At the r2SCAN+D3(BJ)-ATM level, monoclinic C₁₃H₁₀N₄O₅ in C2, no. 5 (at a pressure of 1.5 GPa) (remark: doubtful) shows a m_h* (harmonic average over directions) of 2.805 m0. At the PBEsol level, tetragonal BaVSe₂H in P4/mmm, no. 123 (remark: not the ground state) shows a ΔE_f of -0.91 eV atom⁻¹. At the OFR2 level, orthorhombic MgVO₃ in Cmcm, no. 63 (-3% (010) biaxial strain, out-of-plane dimension fixed) shows a magnetization M of 0.20 μB per atom. According to MACE-MPA-0 (machine-learned potential), Ti2AlO in P63/mmc has a ΔE_f of -1.53 eV atom⁻¹. According to r2SCAN, tetragonal PbGe₉ in I-4m2, no. 119 (biaxially strained by +1% in the (100) plane) has a near-Fermi-level density of states (DOS, window half-width ≈ 0.2 eV) of 0.055 states/eV per atom, a strain energy of 1.702 meV per atom and a mean in-plane normal stress in the tension-positive convention of 1.232 GPa. At the r2SCAN level, Sr2IrO4 in P4/mmm (-3% biaxial strain in the (100) plane) shows a c-axis lattice parameter of 3.290 Å, a theoretical density of 6.527 g/cm3, a ⟨d_NN⟩ of 2.115 Å, a minimum distance from Ir to its nearest neighbors of 1.910 Å, a longest Ir–neighbour distance in the first coordination sphere of 1.910 Å and a (100) out-of-plane strain of 1.167 %. According to LDA, triclinic C₁₄H₁₈Br₂At₂N₂ in P-1, no. 2 has a volume per atom of 11.5 Å³ per atom. At the r2SCAN level, orthorhombic Mg₃HgS₃Se in Amm2, no. 38 (fixed Cd₃HgS₃Se cell) shows a polycrystalline shear wave velocity of 2.395 km s⁻¹ and a Debye temperature from elastic constants of 266.6 K. At the PBEsol level, tetragonal Mn₄Ni₅ in I4/mmm, no. 139 (biaxially strained by -3% in the (001) plane) (remark: not the ground state) shows a magnetization M of 1.57 μB per atom. According to HSE06, rhombohedral ZnMn₂CrO₆ in R3, no. 146 (biaxially strained by +1.5% in the (0001) plane) has a highest spin magnetic moment among all atomic sites of 3.608 Bohr magnetons. At the MACE-MPA-0 (machine-learned potential) level, tetragonal Mg₄SnO₅ in I4, no. 79 shows a volume per atom of 11.9 Å³ per atom. Experiment gives FeCo (Pm-3m) a volume of 11.66 Å³/atom (diffraction). At the HISS level, FeCo in Pnma shows a volume per atom of 12.4 Å³ per atom. At the PBEsol level, tetragonal La₃GeN₂ in I4/mmm, no. 139 shows a near-Fermi-level density of states (DOS, window half-width ≈ 0.2 eV) of 0.670 states/eV per atom. At the PET-OMat-S (machine-learned potential) level, Ga4AlInN6 in Cmmm (+1.6% uniaxial strain along [001], other dimensions held) shows a lowest zone-center optical phonon frequency (negative if imaginary) of -139.6 cm-1. According to r2SCAN, hexagonal CaInSn in P6₃/mmc, no. 194 (at a pressure of 1.5 GPa) has a volume per atom of 26.1 Å³ per atom. In the lab, PdIn (Pm-3m) shows a band gap of 0 eV (B2, a metal, no gap). According to HSEsol, B2 PdIn has a computed electronic band gap of 0.00 eV. According to HSE06, tetragonal Y₂TaNbSn₂ in P-4m2, no. 115 has a lowest zone-center optical phonon frequency (negative if imaginary) of 82.12 cm-1. At the OFR2 level, MgHfRh4Zn2 in I4mm (remark: doubtful: it includes the strain energy of another functional's geometry) shows an energy relative to the P4/mmm ordering with 100% unlike pairs of -4.693 meV per atom. According to r2SCAN, tetragonal Tl₃SeO₄F in I4/mcm, no. 140 ([001] axis strained uniaxially by -1.2%) has a m_h* (harmonic average over directions) of 0.879 m0, a strain energy of 0.287 meV per atom and a uniaxial normal stress (compression negative) of -0.338 GPa. According to vdW-DF3-opt1, hexagonal V₂MoTiN₄ in P-6m2, no. 187 (fixed V₂MoCrN₄ cell) has a near-Fermi-level density of states (DOS, window half-width ≈ 0.2 eV) of 0.528 states/eV per atom. At the SevenNet-0 (machine-learned potential) level, tetragonal lead tungstate (PbWO₄) in I4₁/amd, no. 141 shows a C44 of 12.90 GPa, a ν_VRH of 0.387, a polycrystalline longitudinal sound velocity of 3.568 km s⁻¹, a polycrystalline shear wave velocity of 1.535 km s⁻¹ and a Debye temperature from elastic constants of 196.4 K. In experiments on unstrained BaWO4 (I41/a), the refractive index is 1.84. At the HSE06+BSE level, scheelite-type barium tungstate in I4₁/a, no. 88 (sheared by +4.5% between the [001] and [110] axes) shows a lowest direct exciton binding energy of 2.067 eV, a lowest optically allowed excitonic transition energy of 4.645 eV and a RI at 589 nm (incl. excitons) of 1.920. According to MACE-MPA-0 (machine-learned potential), orthorhombic La₂NiCuSi₄ in Amm2, no. 38 (biaxially strained by +1.2% in the (001) plane) has a strain energy of 2.428 meV per atom and a mean in-plane normal stress in the tension-positive convention of 1.734 GPa. At the PET-MAD-S 1.6 (machine-learned potential) level, tetragonal Hf₄MoN₄ in I4/m, no. 87 shows a lowest zone-center optical phonon frequency (negative if imaginary) of 103.8 cm-1.